DFT results

monoclinic K$_2$Ge$_2$H$_4$ICl (Pm)
functional: HSE06 hybrid DFT
calculated smallest direct gap: 3.365 eV
directionally averaged hole effective mass (harmonic mean): 1.734 mₑ

Cd2ZnSSe2 (Cmc21), +1.2% uniaxial strain along [100]
functional: DFT (PBEsol)
calculated smallest direct gap: 0.920 eV

monoclinic C$_{18}$H$_{12}$N$_2$O$_2$ (C2)
functional: HSEsol
calculated smallest direct gap: 3.770 eV

monoclinic Y$_4$H$_{11}$F (Cm), at the lattice parameters of La$_4$H$_{11}$F
functional: N12-SX
remark: doubtful: a control may not isolate what it is meant to, or may not be quite as described
calculated smallest direct gap: 2.321 eV

monoclinic NaGaCl$_3$Br (Cm), uniaxial strain ε = -1.2% along [010]
functional: DFT-LDA
calculated smallest direct gap: 3.567 eV

SrLaAlO4 (I4mm)
functional: WC
calculated smallest direct gap: 3.232 eV

C4Br4S3 (P-1), on the lattice of C4Cl4S3
functional: DD-RSH-CAM
calculated smallest direct gap: 2.600 eV

trigonal BaZn$_2$As$_2$ (P$\bar{3}$m1), +2% (0001) biaxial strain, out-of-plane dimension fixed
functional: HSE06 hybrid DFT
calculated smallest direct gap: 0.657 eV
median optical transition energy: 3.668 eV

Al4SnGeTe2 (I-4), +2.4% uniaxial strain along [110]
functional: LMBJ
calculated smallest direct gap: 1.318 eV

C24H10F24N10Rh2 (P-1), at 0.5 GPa
functional: HISS
calculated smallest direct gap: 5.290 eV

Rb4TeSSe4 (No. 8), biaxial ε∥ = +2.4%, (100) plane
functional: DD-RSH-CAM
calculated smallest direct gap: 2.358 eV

orthorhombic PbHfO$_3$ (Ima2), +4.5% [001]/[010] shear strain
functional: r2SCAN meta-GGA
calculated smallest direct gap: 2.530 eV
expt.: unstrained PbHfO3 (perovskite, Pbam): band gap 3.4 eV (optical measurement)

KBi2NbO6 (R3)
functional: HSE06 hybrid DFT
calculated smallest direct gap: 4.280 eV
median optical transition energy: 7.045 eV

LiO2Br (P42/ncm)
functional: HSE06+D3(BJ)
calculated smallest direct gap: 2.928 eV

HfZrSe2Te2 (Cm)
functional: HSE06+D3(BJ)
remark: doubtful
calculated smallest direct gap: 0.247 eV

monoclinic AgZnGaSe$_3$ (Cm)
functional: HSE06 hybrid DFT
calculated smallest direct gap: 1.096 eV

cubic PbCa$_3$O$_4$ (Pm$\bar{3}$m)
functional: PBEsol+D3
calculated smallest direct gap: 0.958 eV

triclinic C$_{26}$H$_{12}$S$_8$ (P$\bar{1}$)
functional: HSE06+D3(BJ)
calculated smallest direct gap: 2.087 eV

beta-Y$_2$Si$_2$O$_7$, P = 3 GPa
functional: HSE06 hybrid DFT
calculated smallest direct gap: 6.694 eV

CH7Ga3O (P-1), -1.2% biaxial strain in the (010) plane
functional: rVV10
calculated smallest direct gap: 2.652 eV

perovskite YScO$_3$, uniaxial strain ε = -3% along [001]
functional: HSE06 hybrid DFT
calculated smallest direct gap: 6.397 eV
median optical transition energy: 10.36 eV

tetragonal MgCd$_4$S$_4$Te (I$\bar{4}$m2)
functional: WC
calculated smallest direct gap: 0.590 eV

monoclinic As$_2$SO$_2$ (C2), +4.5% (001) biaxial strain, out-of-plane dimension fixed
functional: HSE06+D3
calculated smallest direct gap: 3.880 eV
directionally averaged hole effective mass (harmonic mean): 1.212 mₑ
strain energy: 16.48 meV atom⁻¹
avg. in-plane stress (+ = tension): 2.673 GPa

tetragonal LiHg$_2$AlSe$_4$ (I$\bar{4}$)
functional: HSE06 hybrid DFT
calculated smallest direct gap: 1.831 eV
G$_H$: 18.21 GPa
aggregate Young's modulus Y (VRH): 48.04 GPa
C$_{11}$: 59.63 GPa
C$_{12}$: 38.21 GPa
C$_{13}$: 35.98 GPa